DFT results

According to r²SCAN, TiVS2 (P-31m) has a volume of 14 Å³/atom.
At the r²SCAN level, Ba4Sr4SiGe3 (P-43m, cubic) shows a volume of 40 Å³/atom.
According to rev-vdW-DF2, W3S2Te4 (P-6m2, hexagonal) has a volume of 24 Å³/atom.
According to PET-MAD-S 1.6 (machine-learned potential), Sc5Ag4Al (P4/mmm, tetragonal) has a volume of 20 Å³/atom.
According to PET-MAD-S 1.6 (machine-learned potential), Ag2In (Pnma, orthorhombic) has a volume of 19 Å³/atom.
According to rVV10, Nb2WMo2S10 (Cm, monoclinic) has a volume of 19 Å³/atom.
According to HSE06, Ga2Ge2O7 (P21/c, monoclinic) has a volume of 12 Å³/atom.
According to PBEsol, PtPdNi2Si4 (Pm) has a volume of 13 Å³/atom.
At the r²SCAN level, Nb5TaGe4 (P4/m) shows a volume of 17 Å³/atom.
According to PBEsol, Ga3AlN2As2 (Cm, monoclinic) has a volume of 16 Å³/atom.
According to PBEsol, BaAg2SnSe3Te (P1, triclinic) has a volume of 28 Å³/atom.
At the MACE-MPA-0+D3(BJ) (machine-learned potential) level, HfO2 (C2/m) shows a volume of 14 Å³/atom. Measurements on HfO2 (P21/c) find a volume of 11.53 Å³/atom (diffraction).
According to PBEsol, TaW2 (P21/m, monoclinic) has a volume of 16 Å³/atom.
At the HISS level, Hf3ZrGaSi (C2, monoclinic) shows a volume of 19 Å³/atom.
At the PBEsol level, CsRb3Tl2Cl10 (Pmm2, orthorhombic) shows a volume of 34 Å³/atom.
According to r2SCAN+D3(BJ), CaOBr (C2/m) has a volume of 21 Å³/atom.
At the r2SCAN+rVV10 level, VW3Co4Ge4 (Pm) shows a volume of 13 Å³/atom.
At the SevenNet-0 (machine-learned potential) level, GdAlF6 (Fm-3m, cubic) shows a volume of 17 Å³/atom.
According to r²SCAN, Mg4RhPd2Au (R-3m, rhombohedral) has a volume of 16 Å³/atom.
At the MACE-MPA-0 (machine-learned potential) level, PdCu5Ag3 (Imm2, orthorhombic) shows a volume of 14 Å³/atom.
At the MACE-MPA-0 (machine-learned potential) level, CaGa2P2O7 (R32) shows a volume of 15 Å³/atom.
At the r²SCAN level, KRbMnF5 (Pmmm, orthorhombic) shows a volume of 18 Å³/atom.
At the MACE-MPA-0 (machine-learned potential) level, CaYO4 (Cm) shows a volume of 14 Å³/atom.
According to HSE06, Ba3Zn2Sn2Pb2 (Cm, monoclinic) has a volume of 34 Å³/atom.
At the PET-OMat-S (machine-learned potential) level, Cd4ZnS4Se (Imm2, orthorhombic) shows a volume of 26 Å³/atom.
At the MACE-MPA-0 (machine-learned potential) level, HgZnSn2Sb4 (Ama2, orthorhombic) shows a volume of 34 Å³/atom.
At the r2SCAN+D3(BJ)-ATM level, Ca2Pd2In3 (C2/m, monoclinic) shows a volume of 23 Å³/atom.
At the SevenNet-0 (machine-learned potential) level, Hf5TiSn2Ge (Amm2, orthorhombic) shows a volume of 21 Å³/atom.
At the r²SCAN level, Cs4RbCuSb2 (R-3m, rhombohedral) shows a volume of 44 Å³/atom.
According to HSE06, SrY2O4 (Fd-3m) has a volume of 17 Å³/atom. In the lab, SrY2O4 (Pnma) shows a volume of 14.58 Å³/atom (diffraction).
According to r²SCAN, La2Sc4As2S (Cm, monoclinic) has a volume of 24 Å³/atom.
At the PBEsol level, barium zinc oxysulfide (BaZnOS) (P3m1, trigonal) shows a volume of 21 Å³/atom. In experiments on BaZnOS (Cmcm), the volume is 19.47 Å³/atom (240 K, diffraction).